With HISS, we obtain for TiNb5 in P-6m2 a volume of 18.2 Å³ per atom.

With BEEF-vdW, we obtain for In4As2NP in Cm a volume of 25.4 Å³ per atom.

Calculations on WNi3 in P63/mmc with DFT (PBEsol) yield a volume of 11.5 Å³ per atom.

With r2SCAN meta-GGA, we obtain for ScRhS in F-43m a volume of 17.2 Å³ per atom.

With vdW-DF-cx, we obtain for SnCu in P6/mmm a volume of 19.0 Å³ per atom. In the lab, SnCu (P63/mmc) shows a volume of 19.33 Å³/atom (diffraction).

Calculations on Sn2Si2Ge3C in Cmm2 with DFT (PBEsol) yield a volume of 21.1 Å³ per atom.

With vdW-DF-cx, we obtain for Tl2Pb2S3 in C2/m (+2% biaxial strain in the (001) plane) a volume of 28.7 Å³ per atom.

With rVV10, we obtain for Cu2MoBr6 in R-3 a volume of 26.1 Å³ per atom.

Calculations on Li3Nb3FeOs2Sn3 in Imm2 with HSE06 hybrid DFT yield a volume of 15.1 Å³ per atom.

Calculations on MgCd2C3N6 in C2/m with DFT-LDA yield a volume of 11.9 Å³ per atom.

With HSE06 hybrid DFT, we obtain for Pt3RhCu2Al6 in I4mm (+2% biaxial strain in the (001) plane) a volume of 14.1 Å³ per atom.

Calculations on rubidium hydrosulfide in Cmcm (-2% (001) biaxial strain) with DFT (PBEsol) yield a volume of 24.2 Å³ per atom.